PET-OMAD-S (machine-learned potential) gives Mg2Zn2SeTe3 in R3m a G_H of 15.34 GPa, a modulus of elasticity (Hill average) of 41.16 GPa, a single-crystal elastic constant C11 of 69.16 GPa, a single-crystal elastic constant C12 of 33.05 GPa, a single-crystal elastic constant C13 of 28.06 GPa and a single-crystal elastic constant C33 of 73.60 GPa.

PBE gives gold diantimonide (AuSb2) in Fm-3m a single-crystal elastic constant C11 of 86.08 GPa, a single-crystal elastic constant C12 of 62.09 GPa and a single-crystal elastic constant C44 of -3.08 GPa.

PBE predicts that ScGaAlN3 in I4mm (+3% uniaxial strain along [110], other dimensions held) has a theoretical E_gap of 0.87 eV.

PBE+D3(BJ) gives AlB3N3P in Pmm2 a lowest q = 0 optical phonon frequency ν_opt (minus sign if imaginary) of -141.5 cm^-1.

PBEsol predicts that a sheet of HfTiS2Se2 (+2% biaxial strain in its plane) has a strain energy of 7.058 meV per atom and a mean in-plane 2D stress (positive = tensile) of 1.618 N/m.

GFN1-xTB (tight binding) predicts that GaAlP2 in P-4m2 (+1% biaxial strain in the (001) plane, other dimensions held) has a strain energy of 2.129 meV per atom and an average in-plane normal stress (+ tensile, − compressive) of 1.506 GPa.

r2SCAN gives InGaTe2 in I4/mcm (+2.4% biaxial strain in the (001) plane) a volume of 32.1 Å^3/atom.

PBE gives Pb2SiGe3 in Cm (remark: without LO-TO splitting) a maximum zone-center phonon frequency (no LO-TO splitting) of 342 cm^-1.

r2SCAN gives cubic perovskite potassium nickel trifluoride in Pm-3m (+0.75% biaxial strain in the (001) plane) (remark: not the ground state) a volume of 13.0 Å^3/atom.

PBEsol gives AuCd in P63/mmc (remark: without LO-TO splitting) a maximum zone-center phonon frequency (no LO-TO splitting) of 175 cm^-1.

PBE predicts that a sheet of LaYGeI2 (remark: doubtful) has an ionization energy of 4.66 eV.

HSE06 predicts that titanium dioxide (TiO2) in P3221 (+0.8% uniaxial strain along [1-100]) has a theoretical E_gap of 5.03 eV. Measurements on unstrained TiO2 (anatase, I41/amd) find a band gap of 3.2 eV (bulk).

PW91 gives hexagonal cadmium sulphide (+1% uniaxial strain along [11-20]) a theoretical E_g (direct) of 1.173 eV. Experiment gives unstrained CdS (hexagonal, P63mc) a band gap of 2.42 eV.

PBE predicts that CaZrO3 in Cm has a unit cell dimension a of 14.28 Å, a b lattice parameter of 3.358 Å, a cell parameter along the c axis of 8.516 Å, a mass per unit volume of 4.453 g/cm3, a nearest-neighbor distance averaged over all atoms of 2.101 Å and an interaxial angle β in the conventional cell of 100.8 degrees. In experiments on CaZrO3 (perovskite type, Pnma), the density is 4.621 g/cm³ (X-ray cell volume).

PBEsol predicts that InGaGe in P63/mmc (remark: without LO-TO splitting) has a maximum zone-center phonon frequency (no LO-TO splitting) of 211 cm^-1.

LDA gives Pb3Si2C in I-4m2 a lowest q = 0 optical phonon frequency ν_opt (minus sign if imaginary) of 35.12 cm^-1.

PBE gives Al3PAs2 in Cm a mass per unit volume of 3.205 g/cm3, a nearest-neighbor distance averaged over all atoms of 2.424 Å, a unit cell dimension a of 6.925 Å, a b lattice parameter of 11.99 Å, a cell parameter along the c axis of 6.926 Å and an interaxial angle β in the conventional cell of 109.5 degrees.

r2SCAN predicts that Cu5Co3 in P-6m2 (remark: doubtful: it includes the strain energy of another functional's geometry) has a ΔE_f of 0.41 eV/atom.

PBE predicts that Li3SrAlTe4 in P-43m has a lowest q = 0 optical phonon frequency ν_opt (minus sign if imaginary) of 46.09 cm^-1, a ⟨ε_∞⟩ of 5.624, an orientationally averaged refractive index in the long-wavelength limit of 2.372 and a n_e − n_o of 0.000.

LDA predicts that Cd3Pr in R-3m (+2% biaxial strain in the (0001) plane, other dimensions held) has a maximum spin magnetic moment on a single atom of 2.236 Bohr magnetons.

PBE gives Pb2MgF6 in P-3m1 a theoretical E_gap of 4.57 eV.

PBE predicts that W2GeSi3 in Cm (-1.2% biaxial strain in the (001) plane) has a volume of 13.9 Å^3/atom.

LDA predicts that AlCu in Pm-3m (remark: doubtful: it includes the strain energy of another functional's geometry) has a total-energy difference E − E_P-1 of 77.57 meV per atom.

PBEsol predicts that wurtzite ZnO in P63mc has a volume of 12.0 Å^3/atom. When ZnO (P63mc) is measured, the volume is 11.80 Å³/atom (diffraction).

PBE gives A15 Mo3Ge in Pm-3n a mass per unit volume of 9.828 g/cm3, a nearest-neighbor distance averaged over all atoms of 2.552 Å, a unit cell dimension a of 4.957 Å and an average nearest-neighbor distance at the 14-coordinate Mo site of 2.880 Å. In experiments on Mo3Ge (Pm-3n), the density is 9.7 g/cm³ (cubic) and a = 4.933 Å (polycrystal).

MACE-MPA-0 (machine-learned potential) predicts that TiMo3N4 in P-6m2 (-1.6% uniaxial strain along [11-20]) has a strain energy of 3.854 meV per atom and a stress along the uniaxial loading direction (positive for tension) of -7.870 GPa.

PBEsol predicts that LaScTa2O8 in Cm (-1% uniaxial strain along [100]) has a volume of 13.2 Å^3/atom.

PBE+U predicts that β-CsCoO2 has a net magnetization of 0.00 Bohr magnetons per atom.

PBEsol predicts that Ta6NbC7 in R-3m (at 12 GPa) has a D(E) averaged from about 0.4 eV below to about 0.4 eV above E_F of 0.302 states/eV per atom.

r2SCAN gives MoFeGe in P-62m (remark: not the ground state; doubtful: it includes the strain energy of another functional's geometry) a ΔE_f of 0.03 eV/atom.

PBEsol predicts that Nb2AsP in Imm2 (+0.8% biaxial strain in the (001) plane) has a volume of 16.5 Å^3/atom.

PBEsol predicts that PdCoO2 delafossite (-3% uniaxial strain along [1-100]) has a unit cell dimension a of 2.759 Å, a cell parameter along the c axis of 17.72 Å, a mass per unit volume of 8.248 g/cm3, a nearest-neighbor distance averaged over all atoms of 1.896 Å, a d_min(O–first shell) of 1.867 Å and a maximum distance from O to its first-shell neighbors of 1.985 Å. Measurements on unstrained PdCoO2 (3R delafossite, R-3m) find a = 2.83, c = 17.745 Å (powder X-ray diffraction).